Simulation summary

At the PBE level, orthorhombic ordered In₀.₅Ga₀.₅Sb₀.₂₅As₀.₅P₀.₂₅ [#25] shows a formation energy of -0.22 eV per atom. At the PBE level, monoclinic ordered Ga₀.₅Al₀.₅N [#8] (biaxial ε∥ = -1.2%, (001) plane) shows a hole mass (harmonic mean over directions) of 0.574 m_e, an energy relative to the unstrained cell of 3.806 meV/atom and a mean in-plane stress, positive in tension of -4.490 GPa. At the SevenNet-l3i5 (machine-learned potential) level, monoclinic AlGa₆N₇ [#12] shows a lowest optical phonon at the zone centre (negative if imaginary) of 83.86 cm⁻¹. According to PET-MAD-S 1.6 (machine-learned potential), Hf2Si3Ge5 [I-4m2] (remark: without LO-TO splitting) has a highest zone-center phonon of 373 cm⁻¹. According to LDA, Pt2Sn [P63/mmc] (at 10 GPa) has a density of states within about 0.2 eV of the Fermi level of 0.410 states/eV per atom. According to LDA, tetragonal MnSc₂S₄Cl₂ [#139] has a density of states within about 0.2 eV of the Fermi level of 0.494 states/eV per atom, a spin polarisation near the Fermi level of 86.86 % and a largest spin moment on one atom of 3.607 μB. At the PBE level, orthorhombic BaCl₂ [#62] (at the lattice parameters of BaBr₂) shows a hole mass (harmonic mean over directions) of 2.271 m_e. At the PBEsol+D3(BJ) level, trigonal ordered Ga₀.₅Al₀.₅As [#156] shows a volume of 22.4 Å³ per atom. At the HSE06 level, rhombohedral SnMgN₂ [#160] (+3% uniaxial strain parallel to [0001]) shows a computed band gap of 0.56 eV. In experiments on unstrained SnMgN2 (alloy, Fm-3m), the band gap is 2.3 eV. At the PBEsol level, InAlPSb [Pmm2] (at 0.5 GPa) shows a volume of 21.5 Å³ per atom. At the PBEsol level, monoclinic Nb₄Pb₃Ba₃S₁₆ [#12] shows a hole mass (harmonic mean over directions) of 1.222 m_e. At the PBE0@PBE level, MgCdS2 [R-3m] (+0.75% biaxial strain in the (0001) plane) shows a computed smallest direct gap of 3.156 eV. At the PBEsol level, Hf2Nb2TiC5 [I4mm] (at 6 GPa) shows a computed band gap of 0.00 eV. According to PW91, a sheet of Sb2S3 (+1% biaxial strain in its plane) has an electron affinity of 5.41 eV. According to PBEsol, GeSi2O6 [C2] (+2.4% uniaxial strain along [001], other dimensions held) has an electron effective mass of 0.53 electron masses. According to r²SCAN, tetragonal YOCl [#129] has a computed band gap of 5.61 eV.